Computed values

Task: estimate the LDA result for NaCaIrH6 (space group P4/nmm) (+0.8% biaxial strain in the (001) plane).
Answer: electron band mass 0.53 m_0

Task: estimate the PBEsol result for Ta5Ga3 (space group I4/mcm, #140).
Answer: heat of formation -0.29 eV/atom
Measurements on it find a formation enthalpy of -226.4 kJ/mol (powder, direct synthesis calorimetry at 1373 K).

Task: estimate the HSE06 result for GaAl3SbAs3 (space group P3m1, #156).
Answer: calculated direct band gap 0.699 eV

Task: estimate the SevenNet-l3i5 (machine-learned potential) result for Sr2Ni4CuSb3 (space group P-4m2, #115) (remark: without LO-TO splitting).
Answer: highest Γ-point phonon frequency 183 cm^-1

Task: estimate the PBEsol result for Y3Ni2MnAl3 (space group P-62m, #189).
Answer: density of electronic states g(E) within roughly 0.2 eV on either side of the Fermi level 0.739 states/eV per atom, spin polarisation near the Fermi level 12.88 % and largest on-site spin moment 2.562 μB

Task: estimate the r²SCAN result for TaOsAgO6 (space group P312, #149) (+2% (0001) biaxial strain, out-of-plane dimension fixed).
Answer: magnetic moment 0.22 μB per atom

Q: What does PBEsol give for MgScPdNi (space group F-43m)?
A: The heat of formation is -0.56 eV/atom.

Q: What does rev-vdW-DF2 give for Al4S2Se3Te (space group Pm, #6)?
A: The onset energy of strong light absorption (abs. coeff. 10/μm) is 2.559 eV, the spectral reflectance at 589 nm is 28.86 %, the refractive index at a wavelength of 589 nm is 3.296, the imaginary part of the refractive index at 589 nm is 0.282, the refractive index at a wavelength of 193 nm is 2.082 and the imaginary part of the refractive index at 193 nm is 2.456.

Q: What does PBEsol give for Zn2GaAl (space group C2/m, #12) ((001) plane strained biaxially by +2.4%)?
A: The calculated band gap is 0.00 eV.

Q: What does PBEsol give for Sr3As2 (strontium arsenide) (space group Fdd2, #43)?
A: The electron band mass is 0.18 m_0.

Q: What does optB88-vdW give for LuNb2Al4 (space group I4/mmm, #139)?
A: The density of electronic states g(E) within roughly 0.2 eV on either side of the Fermi level is 0.491 states/eV per atom.

Task: estimate the PBEsol+DMFT result for NbRu2Mg (space group Fm-3m).
Answer: calculated band gap 0.00 eV

Task: estimate the r2SCAN0 result for CaAgAs (space group P6_3mc, #186).
Answer: calculated band gap 1.58 eV

Q: What does r²SCAN give for LaPtAlGe (space group Cmcm, #63) (+1% [010] uniaxial strain)?
A: The volume is 21.1 Å3/atom.

Task: estimate the rVV10 result for C16H22O8 (space group P-1, #2) (at a pressure of 3 GPa).
Answer: lowest zone-centre optic mode frequency (negative when imaginary) 71.53 cm^-1

Task: estimate the PET-MAD-S 1.6+D3(BJ) (machine-learned potential) result for CaBeP2Te3Se3 (space group P1, #1).
Answer: volume 28.1 Å3/atom

Q: What does r²SCAN give for Sc2GaAlN4 (space group I-4, #82)?
A: The hole effective mass (harmonic mean over directions) is 2.647 m_0.

Q: What does rigid-ion Morse (force field) give for orthorhombic tridymite (silica) (space group C222_1, #20)?
A: The volume is 15.2 Å3/atom.
Measurements on SiO2 (C2221) find a volume of 15.08 Å³/atom (diffraction).

Task: estimate the HSE06 result for MoFeGa (space group I4mm, #107) (remark: doubtful).
Answer: density of electronic states g(E) within roughly 0.2 eV on either side of the Fermi level 0.509 states/eV per atom, average Fermi velocity 4.286 10⁵ m/s, Hill-averaged shear modulus GH 110.1 GPa, Hill-averaged Young's modulus 285.1 GPa, C11 363.1 GPa and C12 157.8 GPa

Task: estimate the PBEsol result for Rb3BiAs6Se12 (space group P-3) (on the lattice of K3BiAs6Se12).
Answer: electron band mass 0.30 m_0

Q: What does SevenNet-0 (machine-learned potential) give for LaCu2BiO2S2 (space group Cmm2, #35) (remark: without LO-TO splitting)?
A: The highest Γ-point phonon frequency is 497 cm^-1.

Task: estimate the HSE06 result for CoPd3 (space group Cmmm).
Answer: polycrystalline longitudinal sound velocity 4.613 km/s, transverse acoustic velocity vT in polycrystalline form 2.305 km/s and Debye temperature from elastic constants 314.8 K

Q: What does PBEsol give for MoP (space group P63/mmc) (-2% biaxial strain in the (0001) plane) (remark: without LO-TO splitting)?
A: The highest Γ-point phonon frequency is 472 cm^-1.
Experimentally, unstrained MoP (P-6m2) has a highest zone-centre phonon of 409 cm⁻¹ (single crystal, Raman at room temperature).

Q: What does HSE06+D3(BJ) give for CdGeO3 (cadmium metagermanate) (space group R-3c, #167) (at a pressure of 20 GPa)?
A: The calculated direct band gap is 3.809 eV.